Task: estimate the PBE result for ScGaAl2N4 (P3m1).
Answer: mean atomic volume 11.9 A^3/atom

Task: estimate the PBE result for CdHgSSe (P3m1).
Answer: mean atomic volume 28.4 A^3/atom

Task: estimate the PET-OMAD-S (machine-learned potential) result for GeSi5C2 (Pmm2).
Answer: mean atomic volume 14.8 A^3/atom

Task: estimate the rev-vdW-DF2 result for ZrSn4S8Se2 (P3m1).
Answer: mean atomic volume 23.5 A^3/atom

Task: estimate the PBE result for Sb8Se3Te (P3m1) ((0001) plane strained biaxially by -2.4%).
Answer: mean atomic volume 29.3 A^3/atom

Experimentally, Nb3Sn (Pm-3n) has a volume of 18.49 Å³/atom (diffraction).
Task: estimate the MS2 result for niobium-tin (Pm-3m).
Answer: mean atomic volume 18.6 A^3/atom

Task: estimate the PBE result for Cs6CdZnBr10 (I-42m) (+3% biaxial strain in the (001) plane).
Answer: mean atomic volume 44.2 A^3/atom

Q: What does PBE give for BaSrGa8 (C2/m) (+1% [100] uniaxial strain)?
A: The mean atomic volume is 22.8 A^3/atom.

Q: What does vdW-DF2 give for Hg3In2S6 (P3m1) (+2% [11-20] uniaxial strain)?
A: The mean atomic volume is 28.6 A^3/atom.

Task: estimate the PBE result for Mg2CdZn5Se8 (R3m).
Answer: mean atomic volume 25.2 A^3/atom

Q: What does MACE-MPA-0 (machine-learned potential) give for Ga6N5P (Cm)?
A: The mean atomic volume is 13.0 A^3/atom.

Task: estimate the MACE-MPA-0 (machine-learned potential) result for RbKAs2F12 (P-1) ((001) plane strained biaxially by +0.8%).
Answer: mean atomic volume 16.8 A^3/atom

Task: estimate the r2SCAN result for SbBP2 (P-4m2).
Answer: mean atomic volume 18.1 A^3/atom

Task: estimate the PBE result for cubic dititanium carbide ((001) plane strained biaxially by -1%).
Answer: mean atomic volume 13.3 A^3/atom

Q: What does PBE give for HfVMo2 (P2/m)?
A: The mean atomic volume is 16.5 A^3/atom.

Q: What does PBEsol give for CoNiB (Ima2) ((001) plane strained biaxially by +1.6%)?
A: The mean atomic volume is 8.5 A^3/atom.

Task: estimate the r2SCAN result for Zr3SiO8 (Amm2).
Answer: mean atomic volume 10.9 A^3/atom

Task: estimate the PBEsol result for NbMo3 (R-3m).
Answer: mean atomic volume 15.8 A^3/atom

Q: What does r2SCAN give for BaTaO3 (Pm-3m)?
A: The mean atomic volume is 13.7 A^3/atom.

Q: What does rVV10+SOC give for Mg3Hg2ZnS6 (P3m1)?
A: The mean atomic volume is 23.8 A^3/atom.

Task: estimate the PBEsol result for InAgO (C2/c).
Answer: mean atomic volume 18.9 A^3/atom

Q: What does PBEsol give for Ge3Si5 (Amm2)?
A: The mean atomic volume is 21.1 A^3/atom.

When YTaO4 (P2/c) is measured, the volume is 12.21 Å³/atom (diffraction).
Task: estimate the WC result for YTaO4 (Cmmm).
Answer: mean atomic volume 13.1 A^3/atom

Experiment gives unstrained MoPt2Si3 (Pmc21) a volume of 14.57 Å³/atom (293 K, diffraction).
Task: estimate the PET-OMat-S (machine-learned potential) result for MoPt2Si3 (Pmc21) (+3% uniaxial strain along [100]).
Answer: mean atomic volume 15.1 A^3/atom